DFT results

1. BiMn3F12 in Im-3m: PBE+U largest spin moment on one atom 3.940 μB
2. GeSi7 in Pm, -2.4% uniaxial strain along [001]: r2SCAN lattice constant a 6.379 Å, lattice constant b 3.873 Å, lattice constant c 6.502 Å, density 2.783 g/cm³, mean distance to the nearest neighbour 2.332 Å, shortest distance from Ge to its first shell of neighbours 2.366 Å
3. Zr<sub>2</sub>LuYO<sub>7</sub> in Imma, lattice parameters set to LaLuZr<sub>2</sub>O<sub>7</sub> values: r2SCAN calculated band gap 3.19 eV
4. Bi<sub>3</sub>TeSe<sub>2</sub> in P-3m1: GFN1-xTB (tight binding) lowest optical phonon at the zone centre (negative if imaginary) 12.84 cm⁻¹
5. Zn<sub>6</sub>CdMgO<sub>8</sub> in Cm, -0.5% isotropic strain within the (001) plane: MACE-MPA-0 (machine-learned potential) energy relative to the unstrained cell 0.307 meV/atom, mean in-plane stress, positive in tension -0.763 GPa
6. Bi<sub>3</sub>SbS<sub>6</sub>, nanosheet: PW91 (remark: doubtful: it includes the strain energy of another functional's geometry) formation energy -0.30 eV per atom
7. V<sub>3</sub>GeS<sub>4</sub>O in P-6m2: CHGNet 0.3.0 (machine-learned potential) volume 17.5 Å³ per atom
8. AlBi2FeO6 in Fm-3m: PET-OMat-S (machine-learned potential) (remark: without LO-TO splitting) highest zone-center phonon frequency 768 cm⁻¹
9. BaCaSn2O6 in P4/mmm: PBE (remark: doubtful) hole mass (harmonic mean over directions) 2.125 m_e
10. h-ScN: rev-vdW-DF2 volume 13.4 Å³ per atom [measured: ScN (Fm-3m): volume = 11.39 Å³/atom (diffraction)]
11. Pb<sub>2</sub>Si<sub>3</sub>C<sub>2</sub>Ge<sub>3</sub> in Imm2: PBE volume 20.4 Å³ per atom
12. AlGa<sub>2</sub>PAs<sub>2</sub> in Imm2: PBE formation energy -0.42 eV per atom